Calculated properties

Q: What does PET-OMat-S (machine-learned potential) give for MnFeNi6 [P4/mmm] (remark: without LO-TO splitting)?
A: The highest zone-center phonon frequency is 283 cm-1.

Task: estimate the SevenNet-l3i5 (machine-learned potential) result for AlW2TiC2 [P63/mmc] (remark: without LO-TO splitting).
Answer: highest zone-center phonon frequency 575 cm-1

Task: estimate the PBEsol result for LaYO3 (lanthanum yttrium oxide) [P3m1] (remark: without LO-TO splitting).
Answer: highest zone-center phonon frequency 492 cm-1

Q: What does SevenNet-l3i5 (machine-learned potential) give for Pt6CrNb [P4/mmm] (remark: without LO-TO splitting)?
A: The highest zone-center phonon frequency is 177 cm-1.

Q: What does SevenNet-l3i5 (machine-learned potential) give for Ru8Ge [I4/mmm] (remark: without LO-TO splitting)?
A: The highest zone-center phonon frequency is 231 cm-1.

Q: What does PBEsol give for Pd12Mo [Im-3] (remark: without LO-TO splitting)?
A: The highest zone-center phonon frequency is 231 cm-1.

Task: estimate the MACE-MPA-0 (machine-learned potential) result for Cr5CuSe8 [F-43m] (remark: without LO-TO splitting).
Answer: highest zone-center phonon frequency 254 cm-1

Task: estimate the r²SCAN result for AuCaP [I-4m2] (remark: without LO-TO splitting).
Answer: highest zone-center phonon frequency 354 cm-1

Q: What does PBEsol give for CrTa2 [I4/mmm] (remark: without LO-TO splitting)?
A: The highest zone-center phonon frequency is 234 cm-1.

Q: What does PBEsol give for SrRb2F2I2 [I4/mmm] (remark: without LO-TO splitting)?
A: The highest zone-center phonon frequency is 283 cm-1.

Q: What does PET-OMAD-S (machine-learned potential) give for Pb2Hg2MgSe5 [I-4m2] (remark: without LO-TO splitting)?
A: The highest zone-center phonon frequency is 272 cm-1.

Q: What does rVV10 give for bromoform (CHBr3) [P63] (at 3 GPa) (remark: without LO-TO splitting)?
A: The highest zone-center phonon frequency is 3084 cm-1.

Task: estimate the PBEsol result for a sheet of InTe (remark: without LO-TO splitting).
Answer: highest zone-center phonon frequency 204 cm-1

Task: estimate the PBEsol result for HgCdTl4Si2S8 [P-42m] (remark: without LO-TO splitting).
Answer: highest zone-center phonon frequency 485 cm-1

Q: What does PET-MAD-S 1.6+D3(BJ) (machine-learned potential) give for MgHgZnS3 [P3m1] (remark: without LO-TO splitting)?
A: The highest zone-center phonon frequency is 412 cm-1.

Task: estimate the PBEsol result for GaInB2As4 [Cm] (remark: without LO-TO splitting).
Answer: highest zone-center phonon frequency 618 cm-1

Q: What does PET-OMat-S (machine-learned potential) give for MnPb4Se4Te [I-4] (remark: without LO-TO splitting)?
A: The highest zone-center phonon frequency is 198 cm-1.

Q: What does PET-OMat-S (machine-learned potential) give for BaLi4P2 [R-3m] (remark: without LO-TO splitting)?
A: The highest zone-center phonon frequency is 416 cm-1.

Task: estimate the MACE-MPA-0 (machine-learned potential) result for HfCu2Cs2Te4 [C222] (remark: without LO-TO splitting).
Answer: highest zone-center phonon frequency 182 cm-1

Task: estimate the MACE-MPA-0 (machine-learned potential) result for Al6GaNSb6 [Cm] (remark: without LO-TO splitting).
Answer: highest zone-center phonon frequency 629 cm-1

Task: estimate the LDA result for NaCl-type indium(III) phosphide (remark: without LO-TO splitting).
Answer: highest zone-center phonon frequency 177 cm-1
As measured, InP (F-43m) has a highest zone-centre phonon of 304 cm⁻¹ (at room temperature, by Raman scattering, on a single crystal).

Q: What does MACE-MPA-0+D3(BJ) (machine-learned potential) give for BiNbO4 (bismuth niobate) [Cmc21] (remark: without LO-TO splitting)?
A: The highest zone-center phonon frequency is 826 cm-1.
Experimentally, BiNbO4 (Pnna) has a highest zone-centre phonon of 894 cm⁻¹ (powder, Raman scattering at room temperature).

Q: What does PBEsol give for V2PtPdGa2 [P-6m2] (remark: not the ground state; doubtful; without LO-TO splitting)?
A: The highest zone-center phonon frequency is 242 cm-1.

Q: What does PET-OMat-S (machine-learned potential) give for Sn3Ni3Ag [Cm] (remark: without LO-TO splitting)?
A: The highest zone-center phonon frequency is 225 cm-1.

Q: What does MACE-MPA-0 (machine-learned potential) give for PdCo2Fe5 [I-4m2] (remark: without LO-TO splitting)?
A: The highest zone-center phonon frequency is 257 cm-1.

Task: estimate the SevenNet-l3i5 (machine-learned potential) result for Heusler InNi2U (biaxial ε_∥ = +3.6%, (001) plane) (remark: without LO-TO splitting).
Answer: highest zone-center phonon frequency 164 cm-1

Task: estimate the MACE-MPA-0 (machine-learned potential) result for HgCu2O3 [C2/m] (remark: without LO-TO splitting).
Answer: highest zone-center phonon frequency 424 cm-1

Q: What does PET-OMat-S (machine-learned potential) give for Si2CSn [Pmm2] (remark: without LO-TO splitting)?
A: The highest zone-center phonon frequency is 691 cm-1.

Task: estimate the MACE-MPA-0 (machine-learned potential) result for CoFe3Zr2 [P63/mmc] (remark: without LO-TO splitting).
Answer: highest zone-center phonon frequency 248 cm-1

Q: What does r2SCAN+D3(BJ) give for C28H30O2S2 [P-1] (under 4 GPa pressure) (remark: without LO-TO splitting)?
A: The highest zone-center phonon frequency is 3240 cm-1.

Q: What does SOGGA11 give for LiSrHfNbO6 [F-43m] (remark: without LO-TO splitting)?
A: The highest zone-center phonon frequency is 892 cm-1.

Task: estimate the PBEsol result for Sn2GaFe3 [P6/mmm] (remark: not the ground state; without LO-TO splitting).
Answer: highest zone-center phonon frequency 279 cm-1